{"compound": "TaRu3 intermetallic", "space_group": "Pm-3m, #221", "method": "r²SCAN+SOC", "ΔEf [eV per atom]": -0.2}
{"compound": "B19 VPt", "space_group": "Pmma, #51", "method": "mBEEF", "cell volume per atom [Å^3/atom]": 14, "experimental value": "VPt (P4/mmm): volume 14.08 Å³/atom (diffraction)"}
{"compound": "Cs2KYCl6 (cesium potassium yttrium chloride)", "space_group": "Fm-3m, #225", "system": "in the Cs2KScCl6 lattice", "method": "PBEsol", "remark": "without LO-TO splitting", "ω_max(Γ) [cm-1]": 310}
{"compound": "CaIn2SnO6 (calcium indium tin oxide)", "space_group": "R3, #146", "method": "r²SCAN+D3(BJ)", "calculated smallest direct gap [eV]": 2.506}